First-principles data

Crystal; Space group; Case; Theory; Remark; Result; measured
monoclinic ordered Cd0.4Zn0.6S0.8Se0.2; No. 8; neutral S-site vacancy (V_S) (site 1 of 4), 30-atom simulation cell; DFT (PBEsol); -; "theoretical largest eigenvalue gap in the neighborhood of the Fermi level 0.642 eV; theoretical E_LUMO − E_HOMO 0.642 eV"; -
orthorhombic ordered Mg0.5Zn0.5O (010); No. 26; 11.2 Å thick; DFT (PBEsol); -; theoretical minimum direct energy gap 1.734 eV; Mg0.5Zn0.5O (alloy, P63mc): band gap 4.5 eV (film)
tetragonal Sr2HfPbO6; No. 123; -; DFT (PBEsol); -; CBM effective mass 0.29 m_e; -
hexagonal WSTe; No. 186; isolated sheet, 1L; optB88-vdW; -; theoretical minimum direct energy gap 1.677 eV; -
tetragonal Nb2VCN2; No. 139; -; DFT (PBE); -; "lattice parameter a 3.068 angstrom; cell length c 13.36 angstrom; D_calc 7.312 g cm⁻³; mean nearest-neighbour distance 2.107 angstrom; shortest interatomic contact 2.039 angstrom"; -
tetragonal Fe4PbAs; No. 99; -; DFT (PBEsol); -; "density of states N(E) averaged over approximately EF ± 0.4 eV 0.840 states/eV per atom; DOS spin polarization near EF -21.89 %; maximum local spin moment 2.504 μ_B"; -
monoclinic ordered CdS0.5Te0.25Se0.25; No. 6; -; Stillinger-Weber (force field); -; excess enthalpy over a mechanical mixture of P3m1 Cd2SSe and P3m1 Cd2STe 2.795 meV/atom; -
monoclinic TiWNi4 (100); No. 12; 11.6 Å thick; revPBE; doubtful: it includes the strain energy of another functional's geometry; surface energy σ 2.57 J m⁻²; -
monoclinic In2Ga3AlAs5P; No. 8; -; MACE-MPA-0 (machine-learned potential); -; compression modulus 61 GPa; -
tetragonal Cu2HgBr4; No. 121; Bi substituting for Hg (Bi_Hg), 1 of 5 replaced; DFT-LDA; doubtful: it relaxed to a cell whose proportions differ from the given one's by over 8%; energy of substitution 1.04 eV; -
cubic Al3Co; No. 221; -; DFT (PBEsol); -; "density of states N(E) averaged over approximately EF ± 0.4 eV 0.400 states/eV per atom; GH 67.87 GPa; Young's modulus (Voigt–Reuss–Hill average) 174.5 GPa; ΔE_mix vs. Fm-3m Al and Fm-3m Co -216.6 meV/atom; Poisson's ratio (Voigt–Reuss–Hill average) 0.286; speed of sound (longitudinal, polycrystalline) 7.215 km/s"; -
AuCuAl2O4; P-6m2; -; r2SCAN+rVV10; -; "theoretical largest eigenvalue gap in the neighborhood of the Fermi level 1.378 eV; theoretical E_LUMO − E_HOMO 1.378 eV"; -
Ge3SSeTe; P3m1; (11-20) surface, 4.0 Å film; DFT (PBEsol); -; electron affinity (EA) 3.96 eV; -
β-indium monoselenide; -; -; HSE06@PBE; -; theoretical minimum direct energy gap 0.990 eV; band gap 1.34 eV (as the energy of the lowest free exciton, at 17 K, by optical absorption, on a single crystal)
monoclinic ZrSnS2Se2; No. 10; isolated sheet, layer count 3; r2SCAN+rVV10+SOC; -; E_vac − EF 6.36 eV; -
monoclinic W2HfMoS4Se4; No. 6; -; r2SCAN+rVV10; -; theoretical VBM–CBM gap 0.00 eV; -